Calculated properties

| Crystal | Space group | Case | Functional | Remark | Calculated band gap [eV] | measured |
|---|---|---|---|---|---|---|
| BiOI | - | sheet, +0.75% biaxial strain in its plane | HSE06@PBE | - | 2.2 | - |
| YHf₂Al₄ | I4/mmm | -1.6% biaxial strain in the (001) plane | HSE06 | - | 0.0 | - |
| GeHf₄C₄Sn | I4̄ | on the lattice of GeTa4C4Sn | revTPSS | - | 0.4 | - |
| GaAl₅P₄As₂ | Cm | +2% biaxial strain in the (001) plane | HSE06@PBE | - | 2.1 | - |
| HfRhAgSn | F4̄3m | - | HISS | - | 0.0 | - |
| SiC | P4̄m2 | - | MS2 | - | 0.0 | SiC (6H, P63mc): band gap = 3.0 eV (indirect) |
| ZrCoNi₂Al₄ | P4/mmm | - | HSE06 | - | 0.0 | - |
| RbCoGaF₆ | P3̄1m | - | r2SCAN | - | 0.0 | - |
| LaPd₂Zn₂ | I4/mmm | - | HSE06 | - | 0.0 | - |
| C₁₆H₄I₄Sb₄ | P1̄ | at 1.5 GPa | HSE06+D3(BJ) | doubtful | 0.6 | - |
| Ag4S3 | I41/amd | - | r2SCAN | - | 0.0 | - |
| gamma-InSe | R3m | - | revM11 | - | 5.1 | band gap = 1.32 eV (rhombohedral, indirect) |
| TaMnIrRh | I4̄m2 | - | PBEsol | - | 0.0 | - |
| Cu₂CdIn₂Se₅ | Cm | +1.6% biaxial strain in the (001) plane | HSE06 | - | 0.6 | - |
| PuNi3 | Pm-3m | - | HSE12s | - | 0.0 | - |
| Sc₄SnAsTe₂ | P2/m | - | HSE06 | - | 0.0 | - |
| Cd4Se3Te | Cm | +2.4% biaxial strain in the (100) plane, other dimensions held | HSE06@PBE | - | 1.0 | - |
| Ba2CePuO6 | Fm-3m | - | PBEsol+SOC | doubtful | 0.0 | - |
| orthorhombic BaSi2 | Pnma | at 6 GPa | sX-LDA | - | 0.7 | BaSi2 (orthorhombic BaSi2 type, Pnma) at ambient pressure: band gap = 1.3 eV (300 K, indirect) |
| UNi₂Si₂ | I4/mmm | - | HISS | - | 0.0 | band gap = 0 eV (ThCr2Si2 type, a metal, no gap) |
| C₈H₆Se₂ | P2₁/c | at 3 GPa | LDA | - | 1.9 | - |
| Nb₂MoS₂Se₄ | P3m1 | - | r2SCAN+rVV10 | - | 0.0 | - |
| β-W-type Nb₃In | - | - | PBEsol | - | 0.0 | band gap = 0 eV (a metal, no gap) |
| Al₃B₄N₄P₃ | R3m | - | rev-vdW-DF2 | - | 0.0 | - |